KMn3O6 [Cmcm]; r2SCAN+U+rVV10; bulk modulus: 68 GPa
Ti2NbC3 [Pnma]; r2SCAN meta-GGA; bulk modulus: 281 GPa
SrBC2 [Pnma]; r2SCAN+rVV10; bulk modulus: 99 GPa
TbFe2SiC [Cmcm]; r2SCAN meta-GGA; bulk modulus: 143 GPa
ordered Cd0.5Zn0.5Sb [P21/m]; r2SCAN meta-GGA; bulk modulus: 36 GPa
Mg2FeO3(OH)2 [P63/mmc]; r2SCAN+rVV10; bulk modulus: 94 GPa
Li3NbTe4 [P-43m]; r2SCAN meta-GGA; bulk modulus: 8 GPa
Mn2Al2O7 [P-1]; r2SCAN meta-GGA; bulk modulus: 234 GPa
NiPd6Sn [P4/mmm]; DFT (PBEsol); bulk modulus: 190 GPa
NdCuO3 [R-3c]; r2SCAN+U; bulk modulus: 182 GPa
VAs [P63/mmc]; r2SCAN+rVV10; bulk modulus: 113 GPa
SmS [Fm-3m]; DFT (PBEsol); bulk modulus: 102 GPa; vs observed: bulk modulus 47.6 GPa (X-ray)
Ti18TaFeC20 [I4/m]; r2SCAN meta-GGA; bulk modulus: 262 GPa
Fe3Pt5 [Ibam]; r2SCAN meta-GGA; bulk modulus: 224 GPa
Y5Bi3 [P63/mcm]; r2SCAN+rVV10; bulk modulus: 64 GPa
Zr2Nb2Mn6ZnGa [P-3m1]; r2SCAN meta-GGA; bulk modulus: 99 GPa
LiFeAlH6 [P31c]; r2SCAN meta-GGA; bulk modulus: 49 GPa
TaOI2Cl [C2/m]; r2SCAN+rVV10; bulk modulus: 26 GPa
Rh2NbAl [P4/mmm]; r2SCAN meta-GGA; bulk modulus: 228 GPa
LiAgFeNbO5 [Cmc21]; r2SCAN meta-GGA; bulk modulus: 113 GPa
CrWN2 [P-3m1]; r2SCAN meta-GGA; bulk modulus: 330 GPa
Mn3RuN [Pm-3m]; r2SCAN meta-GGA; bulk modulus: 160 GPa
Ti4Mn5Al [P4/m]; r2SCAN meta-GGA; bulk modulus: 59 GPa
2H-YCuO2 [P63/mmc]; r2SCAN meta-GGA; bulk modulus: 128 GPa
Ni6O7 [P-1]; r2SCAN+U; bulk modulus: 174 GPa
Ti2AuIn [I4/mmm]; DFT (PBEsol); bulk modulus: 136 GPa
Nb4MnC4 [I4/m]; r2SCAN meta-GGA; bulk modulus: 199 GPa
NaCaVO4 [Cmcm]; r2SCAN meta-GGA; bulk modulus: 80 GPa
V2NiH6 [Cm]; r2SCAN meta-GGA; bulk modulus: 104 GPa
Nb2Tc [I4/mmm]; r2SCAN meta-GGA; bulk modulus: 225 GPa
MgNb4FeGa18 [Cmmm]; r2SCAN meta-GGA; bulk modulus: 113 GPa
OsB [P-6m2]; r2SCAN meta-GGA; bulk modulus: 374 GPa; vs observed: bulk modulus 431 GPa (powder)